First-principles data

We ran DFT-HSE06 on ZnHf3N2 (space group P63/mmc) and found that its calculated energy band gap is 0.00 eV. We ran GW (G0W0 from r2SCAN) on M′-TaSmO4 (remark: 4f levels left out) and found that its calculated energy band gap is 6.22 eV. In experiments on TaSmO4 (C2/c), the optical gap is 3.68 eV (diffuse reflectance). When Mg3AgZn (space group Pmmn) is calculated with DFT-r2SCAN, the calculated energy band gap is 0.00 eV. When orthorhombic InPd5Sc2 (space group Pbam) is calculated with DFT-r2SCAN, the calculated energy band gap is 0.00 eV. We ran DFT-HSE06 on triclinic AmB2O4Cl (space group P-1) and found that its calculated energy band gap is 3.28 eV. When monoclinic KBr2Cl6 (space group C2/c) is calculated with DFT-HSE06, the calculated energy band gap is 0.00 eV. When Cs2NaAcCl6 (space group P21/c) is calculated with r2SCAN+rVV10, the calculated energy band gap is 5.99 eV. We ran DFT-HSE06 on trigonal RbFrSeO3 (space group P-3m1) and found that its calculated energy band gap is 5.51 eV. We ran r2SCAN+rVV10 on La6FeBr10 (space group P41) and found that its calculated energy band gap is 0.83 eV. When orthorhombic CuP2 (space group Pna21) is calculated with DFT-r2SCAN, the calculated energy band gap is 0.00 eV. Experiment gives CuP2 (P21/c) a band gap of 1.55 eV (optical absorption edge at room temperature). When hexagonal Zn6TiMg2 (space group P6/mmm) is calculated with DFT-r2SCAN, the calculated energy band gap is 0.00 eV. When Rb2LiFeCl6 (space group Fm-3m) is calculated with DFT-HSE06, the calculated energy band gap is 2.92 eV. When trigonal Np2Se (space group P-3m1) is calculated with DFT-HSE06, the calculated energy band gap is 0.00 eV. We ran DFT-HSE06 on trigonal V2Cr4O9 (space group P-3c1) and found that its calculated energy band gap is 2.90 eV. When monoclinic Nb3Ta2 (space group C2/m) is calculated with DFT-r2SCAN, the calculated energy band gap is 0.00 eV. We ran DFT-HSE06 on C7H2ClF3O2 (space group P21/c) and found that its calculated energy band gap is 3.94 eV.